Pt$_2$Cu$_3$Al$_5$ (space group P4/mmm) (+1.5% biaxial strain in the (001) plane) was studied in EAM (force field) (remark: doubtful: it relaxed to a cell whose proportions differ from the given one's by over 8%), where its strain-induced change in total energy equals 2.401 meV per atom and its average in-plane stress (tensile positive) equals 1.747 GPa. hcp Ir (space group P63/mmc) was studied in GFN1-xTB (tight binding), where its volume equals 15.4 A^3/atom. Experiment gives Ir (Fm-3m) a volume of 14.15 Å³/atom (diffraction). Within PBE+D3(BJ), TiSnS$_2$Se$_2$ (space group P3m1) (remark: doubtful: the gap is so narrow that the bands may be crossed or inverted) is found to have a theoretical E$_{gap}$ of 0.09 eV. NiAs-type magnesium selenide (space group P6$_3$/mmc) was studied in r2SCAN, where its mass density equals 4.192 g/cm³, its avg. NN distance r$_{NN}$ equals 2.735 Å, its unit-cell parameter a equals 3.841 Å, its cell parameter along the c axis equals 6.404 Å and its shortest interatomic distance involving Mg equals 2.735 Å. In experiments on MgSe (cubic), the density is 4.2 g/cm³. CsKCl$_2$ (space group R$\bar{3}$m) (+1% biaxial strain in the (0001) plane) was studied in PBEsol, where its unit-cell parameter a equals 4.673 Å, its cell parameter along the c axis equals 22.71 Å, its mass density equals 2.817 g/cm³, its avg. NN distance r$_{NN}$ equals 3.243 Å, its min. K–1NN distance equals 3.186 Å and its longest K bond length in the first coordination shell equals 3.186 Å. InAlO3 (space group C2/m) was studied in MACE-MPA-0+D3(BJ) (machine-learned potential), where its volume equals 12.0 A^3/atom. Within PBEsol, Ti$_3$Co$_3$Ge$_2$Si (space group P$\bar{6}$2m) (-3% biaxial strain in the (0001) plane) is found to have a net magnetization of 0.00 μB per atom. A sheet of In3Ga3Se2STe3 was studied in PBEsol (remark: doubtful), where its ionisation energy equals 4.79 eV. Within PBEsol, MgZnO$_2$ (space group P4/mmm) (-3% uniaxial strain along [110]) is found to have a strain-induced change in total energy of 6.166 meV per atom and a uniaxial stress (tension positive) of -7.046 GPa. Within PBE, Ni (space group Fm-3m) is found to have a K$_0$ of 197 GPa. In experiments on it, the bulk modulus is 186 GPa. TiCo (space group R$\bar{3}$m) was studied in WC (remark: doubtful: it includes the strain energy of another functional's geometry), where its total-energy difference E − E_P$\bar{6}$m2 equals -55.35 meV per atom. Within GFN1-xTB (tight binding), FeB$_3$N$_4$ (space group P$\bar{6}$m2) (at 0.5 GPa) is found to have a volume of 9.9 A^3/atom. InGaAlAs3 (space group Cm) was studied in GW (G0W0 from PBE), where its theoretical direct band gap equals 1.315 eV. SnSiO$_4$ (space group C2) was studied in PBE, where its electron band mass equals 0.64 mₑ. CdHg$_2$ZnTe$_4$ (space group Pmm2) (+2.4% uniaxial strain along [001]) was studied in r2SCAN, where its longest Hg bond length in the first coordination shell equals 2.846 Å and its ⟨ε$_⊥$⟩ equals -0.944 %. FePb2TaO6 (space group Fm-3m) was studied in MACE-MPA-0 (machine-learned potential), where its volume equals 13.3 A^3/atom. Within r2SCAN, NbTiMoN$_3$ (space group Amm2) (+1.6% biaxial strain in the (001) plane) is found to have a volume of 10.4 A^3/atom. In$_4$PAs$_3$ (space group Cmm2) (+2.4% biaxial strain in the (100) plane) was studied in GFN1-xTB (tight binding) (remark: without LO-TO splitting), where its highest optical phonon frequency at Γ equals 316 cm^-1. Within PBE, GeSi5N8 (space group I-4) (+2.25% biaxial strain in the (100) plane) is found to have a cell parameter along the c axis of 6.733 Å, a mass density of 3.756 g/cm³, an avg. NN distance r$_{NN}$ of 1.768 Å, a min. Si–1NN distance of 1.749 Å, a longest Si bond length in the first coordination shell of 1.792 Å and an out-of-plane strain ε$_⊥$ for the (100) orientation of -2.244 %. Within PBEsol, YSc$_2$GaN$_4$ (space group I4/mmm) (-3% biaxial strain in the (100) plane) is found to have a cell parameter along the c axis of 8.562 Å, a mass density of 5.636 g/cm³, an avg. NN distance r$_{NN}$ of 2.101 Å, a min. Sc–1NN distance of 2.131 Å, a longest Sc bond length in the first coordination shell of 2.353 Å and an out-of-plane strain ε$_⊥$ for the (100) orientation of 2.127 %. Within PBE, La$_2$NiLiSb$_4$ (space group P$\bar{4}$m2) is found to have a volume of 25.1 A^3/atom. Sr2ZnN2 (space group I4/mmm) (+2% biaxial strain in the (100) plane) was studied in PBEsol, where its electron band mass equals 0.30 mₑ. Within rev-vdW-DF2, NbWS$_3$Te (space group P3m1) (-1.6% biaxial strain in the (0001) plane) is found to have a density of states within about 0.2 eV of the Fermi energy of 0.478 states/eV per atom. Within r2SCAN, KFeSe$_2$ (space group C2/c) (remark: not the ground state) is found to have a density of states within about 0.2 eV of the Fermi energy of 0.308 states/eV per atom, a spin polarisation of the electronic states near the Fermi level of 98.23 % and a maximum local spin moment of 2.776 Bohr magnetons. When it is measured, the ordered moment is 3 μB (powder, for Fe, neutron diffraction). CuInSe2 (space group P-4m2) (at 0.5 GPa) was studied in vdW-DF2, where its volume equals 28.3 A^3/atom. As measured, CuInSe2 (I-42d) at ambient pressure has a volume of 24.24 Å³/atom (diffraction). Within SevenNet-0 (machine-learned potential), CaGeS$_2$ (space group R$\bar{3}$m) is found to have a shear modulus (VRH average) of 32.49 GPa, an isotropic Young's modulus in the Voigt–Reuss–Hill (VRH) scheme of 83.39 GPa, an elastic stiffness constant C$_{11}$ of 115.7 GPa, an elastic stiffness constant C$_{12}$ of 49.62 GPa, an elastic stiffness constant C$_{13}$ of 43.33 GPa and an elastic stiffness constant C$_{33}$ of 83.30 GPa. SiO2 (space group P6222) (+2% biaxial strain in the (10-10) plane) was studied in SCAN, where its volume equals 13.9 A^3/atom. In experiments on unstrained SiO2 (P6222), the volume is 13.23 Å³/atom (diffraction). ZnSc$_2$O$_4$ (space group Fd$\bar{3}$m) was studied in MACE-MPA-0 (machine-learned potential), where its shear modulus (VRH average) equals 70.01 GPa, its isotropic Young's modulus in the Voigt–Reuss–Hill (VRH) scheme equals 183.0 GPa, its elastic stiffness constant C$_{11}$ equals 224.4 GPa, its elastic stiffness constant C$_{12}$ equals 124.5 GPa, its elastic stiffness constant C$_{44}$ equals 87.81 GPa and its Poisson's ratio (Voigt–Reuss–Hill average) equals 0.307. A two-dimensional structure of GeBrI was studied in PBEsol (remark: doubtful), where its electron affinity equals 4.08 eV. Within HSE06, VNBr (space group Cmmm) (at 6 GPa) is found to have a net magnetization of 0.33 μB per atom. RhNi$_4$ (space group R$\bar{3}$m) was studied in PBEsol, where its mass density equals 9.970 g/cm³, its avg. NN distance r$_{NN}$ equals 2.464 Å, its unit-cell parameter a equals 2.535 Å, its cell parameter along the c axis equals 30.32 Å and its ⟨d$_{NN}$⟩ (Ni site, 12-fold coordination) equals 2.506 Å. Pd$_3$CuSn$_4$ (space group P$\bar{3}$m1) was studied in PBEsol, where its volume equals 19.3 A^3/atom.